Te-I(0001), film 13.9 angstroms in thickness / HSE03 / work function: 4.70 eV; vs expt.: Te (P3121): work function 4.7 eV (contact potential)
LiPd2Cu (Fm-3m) / r²SCAN+rVV10 / density of states within about 0.4 eV of the Fermi level: 0.435 states/eV per atom
TiO2(010) (Pnma), film 3.8 angstroms in thickness / HSE06 hybrid DFT / calculated band gap: 5.17 eV; vs expt.: bulk TiO2 (phase not stated): band gap 3.2 eV (bulk)
Hf4TiN5 (I4/mmm), neutral N-site vacancy (V_N) (next to 6 Hf), relative to the pure elements, supercell of 50 atoms / r2SCAN meta-GGA (remark: doubtful: it includes the strain energy of another functional's geometry) / defect formation energy: 3.42 eV
Sr2RuHfO6 (I4/m) / r2SCAN meta-GGA (remark: doubtful: the average over energy may be far from the value at the Fermi level itself, and can even change the other way) / density of states within about 0.4 eV of the Fermi level: 0.240 states/eV per atom / spin polarisation near the Fermi level: -99.16 %
ZrTiO4 (I41md) / DFT (PBEsol) / mean electronic relative permittivity: 6.401 / long-wavelength refractive index (mean over directions): 2.530 / birefringence (extraordinary less ordinary index): 0.174; vs expt.: ZrTiO4 (Pbcn): refractive index 2.2 (film, at 500 nm)
Ti3CN2(100) (C2/m), film 9.0 angstroms in thickness / DFT (PBEsol) / density of states within about 0.2 eV of the Fermi level: 0.405 states/eV per atom
Mg3S2Se (P3m1), In substituting for Mg (next to 3 S and 1 Se), 1 in 12 / BLYP (remark: doubtful: the moment doesn't fit the electron count, so bands are partly filled on this k-mesh) / calculated widest gap near the Fermi level: 1.858 eV / calculated gap between filled and empty levels: 0.000 eV
Ge2Si9C (P3m1), Bi incorporated on the Ge sublattice (Bi_Ge) (next to 3 C and 1 Si), substitution level 1/6 / vdW-DF (remark: doubtful: the average over energy may be far from the value at the Fermi level itself, and can even change the other way) / density of states within about 0.4 eV of the Fermi level: 0.097 states/eV per atom
InGa2Se2S (Cm), sheet, 2 layers / PBE+D3(BJ) / mean distance to the nearest neighbour: 2.443 Å / height between the outermost atoms: 13.29 Å / mean spacing of the layers: 8.046 Å
MgO (Fm-3m), Bi substituting for Mg, 6.25% Bi / HSE06 hybrid DFT (remark: doubtful: the moment doesn't fit the electron count, so bands are partly filled on this k-mesh) / calculated widest gap near the Fermi level: 4.575 eV / calculated gap between filled and empty levels: 0.000 eV / net spin moment of the cell: 0.752 μB / largest spin moment on one atom: 0.185 μB; vs expt.: undoped MgO (magnesia, Fm-3m): band gap 7.8 eV
YbSi (Cmcm), neutral Yb vacancy, 32-atom cell, Si-rich / DFT (PBEsol) / defect formation energy: 1.43 eV
Hg6Si2O7 (C2/m), sheet, 2 layers / HSEsol / ionization energy: 6.55 eV
AgInI4 (P2/m), sheet, 2 layers / HSE06 hybrid DFT / calculated smallest direct gap: 1.647 eV
InGaAsBi(11-20) (R3m), film 11.0 angstroms in thickness / PBEsol+D3(BJ) (remark: doubtful: it includes the strain energy of another functional's geometry) / surface energy: 0.69 J/m2
MgSnGeSiN4 (P1) / PBE0@PBE / calculated band gap: 3.12 eV
TaSbO5 (Pm), F incorporated on the O sublattice (F_O) (next to 2 Sb), substitution level 1/20 / r2SCAN meta-GGA / calculated widest gap near the Fermi level: 1.561 eV / calculated gap between filled and empty levels: 0.000 eV
LaRu3Si2 (P6/mmm), Zr incorporated on the La sublattice (Zr_La), substitution level 1/9 / DFT (PBEsol) (remark: doubtful: the cells may differ in a second way, such as a distortion that only some of them made, so their differences needn't come from the stated change) / density of states within about 0.4 eV of the Fermi level: 0.767 states/eV per atom
Ge2S3Se (R-3m) / DFT (PBE) (remark: doubtful) / density of states within about 0.4 eV of the Fermi level: 0.191 states/eV per atom
TiNbRu2 (P4/mmm), neutral Ti-site vacancy (V_Ti), 32 atoms/cell / DFT (PBE) / density of states within about 0.4 eV of the Fermi level: 0.609 states/eV per atom
LaIrSi3 (I4mm), Al incorporated on the Si sublattice (Al_Si) (5-fold site), 6.67% Al substitution / DFT (PBEsol) / density of states within about 0.4 eV of the Fermi level: 0.314 states/eV per atom
gamma TiAl / DFT (PBEsol) / volume: 15.8 Å³/atom
InGaSSe (R3m), two-dimensional structure, number of layers: 3 / HSE06 hybrid DFT (remark: doubtful) / ionization energy: 6.18 eV
In2GaAlSb4 (P1), Ge substituting for Ga, 1 in 4 / r²SCAN+SOC (remark: doubtful: it includes the strain energy of another functional's geometry) / substitution energy: 1.21 eV
Ga3AsSb2 (I-4m2), neutral Sb-on-Ga antisite (next to 4 Sb), 30-atom cell / r2SCAN meta-GGA / mean outward shift of the defect site's first shell of neighbours: 0.264 Å / largest shift of a host atom: 0.265 Å
L10 NiFe(101), film 8.2 angstroms in thickness / revPBE / density of states within about 0.2 eV of the Fermi level: 0.887 states/eV per atom / spin polarisation near the Fermi level: -63.71 % / largest spin moment on one atom: 2.846 μB
Rb2CO3(10-11) (P63/mcm), film 6.1 angstroms in thickness / PBE0@PBE / electron affinity: 0.45 eV
Sc2MnGeTe5 (P3m1) / rev-vdW-DF2 / lattice constant a: 4.125 Å / lattice constant c: 16.94 Å
Heusler TiAlRu2 (Fm-3m), Nb incorporated on the Al sublattice (Nb_Al), 12.5% Nb substitution / r2SCAN meta-GGA (remark: doubtful) / density of states within about 0.4 eV of the Fermi level: 0.557 states/eV per atom
HfSSe, two-dimensional structure / DFT (PBEsol) / lattice constant a: 3.653 Å / height between the outermost atoms: 3.021 Å
YScInN3 (P3m1) / DFT-LDA / lattice constant a: 3.298 Å / lattice constant c: 7.882 Å
zinc-blende CdTe / DFT (PBE) / volume: 36.3 Å³/atom; vs expt.: volume 34.01 Å³/atom (diffraction)